{"formula": "Sc4SSeTe4", "sg": "Cm", "xc": "HSEsol", "calculated smallest direct gap [eV]": 1.237}
{"formula": "Pb2SnZrO6", "sg": "P4/mmm", "xc": "PBEsol", "formation energy [eV/atom]": -2.00}
{"formula": "monoclinic aluminum niobate", "case": "-1.6% uniaxial strain along [010]", "xc": "r²SCAN", "remark": "doubtful", "mean electron effective mass [m_e]": 1.38}
{"formula": "FeAg8", "sg": "I4/mmm", "xc": "BEEF-vdW", "net magnetic moment [μB/atom]": 0.32}
{"formula": "Pd8Ge", "sg": "I4/mmm", "xc": "mBEEF", "density of states within about 0.2 eV of the Fermi level [states/eV per atom]": 1.062}
{"formula": "MnTiF6 (manganese hexafluorotitanate)", "sg": "P-1", "case": "-1% biaxial strain in the (010) plane", "xc": "PBEsol", "volume [Å³/atom]": 14.2}
{"formula": "MnCoGe", "sg": "Pnma", "case": "+3.38% shear strain between [100] and [001]", "xc": "PBEsol", "density of states within about 0.4 eV of the Fermi level [states/eV per atom]": 0.622, "spin polarisation near the Fermi level [%]": -31.61, "largest spin moment on one atom [μB]": 2.985, "energy relative to the unstrained cell [meV/atom]": 2.981, "shear stress [GPa]": 2.265, "expt.": "unstrained MnCoGe (Pnma): ordered moment 3.54 μB (for Mn, 1.2 K, neutron powder diffraction)"}
{"formula": "PdNi6In3Sn2", "sg": "P-3m1", "xc": "PBEsol", "density [g/cm³]": 9.845, "mean distance to the nearest neighbour [Å]": 2.587, "lattice constant a [Å]": 4.327, "lattice constant c [Å]": 10.82, "mean distance from the In site to its first shell of neighbours [Å]": 2.821}
{"formula": "LaCsSe2", "sg": "R-3m", "xc": "PBEsol", "hole mass (harmonic mean over directions) [m_e]": 0.617, "shear modulus (Hill average) [GPa]": 18.82, "Young's modulus (Hill average) [GPa]": 47.77, "elastic constant C11 [GPa]": 61.83, "elastic constant C12 [GPa]": 19.48}
{"formula": "Ba2Ru3O8", "sg": "C2/m", "xc": "MACE-MPA-0 (machine-learned potential)", "volume [Å³/atom]": 15.4}
{"formula": "Pb3Ti2SnO9", "sg": "Cm", "case": "-3% uniaxial strain along [001]", "xc": "r²SCAN", "hole mass (harmonic mean over directions) [m_e]": 0.647, "energy relative to the unstrained cell [meV/atom]": 8.865, "uniaxial stress, positive in tension [GPa]": -7.048}
{"formula": "WC", "sg": "P4/nmm", "xc": "PBEsol", "formation energy [eV/atom]": 0.18, "expt.": "WC (P-6m2): formation enthalpy -41 kJ/mol (298 K)"}
{"formula": "Sc2CoAl4Ge2", "sg": "I4/mmm", "case": "-1.2% biaxial strain in the (100) plane", "xc": "r²SCAN", "density of states within about 0.2 eV of the Fermi level [states/eV per atom]": 0.238, "energy relative to the unstrained cell [meV/atom]": 3.828, "mean in-plane stress, positive in tension [GPa]": -3.121}
{"formula": "Ag2CuS2", "sg": "P21/c", "case": "at 8 GPa", "xc": "PBEsol", "lattice constant a [Å]": 3.285, "lattice constant b [Å]": 7.865, "lattice constant c [Å]": 6.065, "density [g/cm³]": 7.368, "mean distance to the nearest neighbour [Å]": 2.354, "shortest distance from Cu to its first shell of neighbours [Å]": 2.237}
{"formula": "Hf4Al3", "sg": "P6/mmm", "xc": "PBEsol", "density of states within about 0.2 eV of the Fermi level [states/eV per atom]": 0.427}
{"formula": "Pt6CdAl", "sg": "P4/mmm", "xc": "PBEsol", "lowest optical phonon at the zone centre (negative if imaginary) [cm⁻¹]": 73.28}
{"formula": "SrLa2TiO6", "sg": "R-3", "xc": "SevenNet-l3i5 (machine-learned potential)", "elastic constant C44 [GPa]": 34.67, "Poisson's ratio (Hill average)": 0.278, "longitudinal speed of sound in a polycrystal [km/s]": 5.108, "transverse speed of sound in a polycrystal [km/s]": 2.833, "elastic Debye temperature [K]": 380.1}
{"formula": "SrCa3Ir2Ag2N2", "sg": "Fmmm", "xc": "TPSS", "density of states within about 0.2 eV of the Fermi level [states/eV per atom]": 0.429}
{"formula": "C4Cl4S3", "sg": "P-1", "case": "at 3 GPa", "xc": "r2SCAN+D3(BJ)", "longest distance from Cl to its first shell of neighbours [Å]": 2.066, "change in volume [%]": -14.43}
{"formula": "GaAl2As3", "sg": "P3m1", "case": "+3.6% biaxial strain in the (0001) plane, other dimensions held", "xc": "MGGAC", "mean electron effective mass [m_e]": 0.20}
{"formula": "Ge2ZrSnO6", "sg": "Pm", "xc": "MACE-MPA-0 (machine-learned potential)", "volume [Å³/atom]": 14.7}
{"formula": "Pt4Ag3Sn", "sg": "I4/mmm", "xc": "r2SCAN+rVV10", "reflectance at 589 nm [%]": 58.25, "refractive index at 589 nm": 2.408, "extinction coefficient at 589 nm": 3.385, "refractive index at 193 nm": 1.530, "extinction coefficient at 193 nm": 1.661}
{"formula": "Zr5Se8", "sg": "R-3m", "xc": "r²SCAN", "density [g/cm³]": 5.798, "mean distance to the nearest neighbour [Å]": 2.687, "lattice constant a [Å]": 7.558, "lattice constant c [Å]": 18.90, "mean distance from the Se site to its first shell of neighbours [Å]": 2.711}
{"formula": "TiPt2Al", "sg": "P4/mmm", "case": "-3% biaxial strain in the (001) plane", "xc": "PBEsol", "calculated band gap [eV]": 0.00}